Calculated properties

| Formula | Symmetry | System | Theory | Remark | Result | observed |
|---|---|---|---|---|---|---|
| rutile SnO2 | P42/mnm | - | r²SCAN | - | bulk modulus B$_0$ 207 GPa | bulk modulus 212.3 GPa (single crystal, 298 K, ultrasonic pulse superposition) |
| In1 K1 S2 | C2/c | based on the r²SCAN-rVV10 crystal structure | DD-r²SCANH with spin-orbit coupling | - | computed lowest direct bandgap 4.16 eV | - |
| beta-K2SO4-type Tl$_2$SeO$_4$ | - | - | GGA-PBE | it relaxed far from the starting structure | mean atomic volume 21 Å^3/atom | volume 18.91 Å³/atom (diffraction) |
| Cd1 Cs1 Gd1 Se3 | Cmcm | - | vdW-DF2 | - | mean atomic volume 35 Å^3/atom | volume 31.48 Å³/atom (153 K, diffraction) |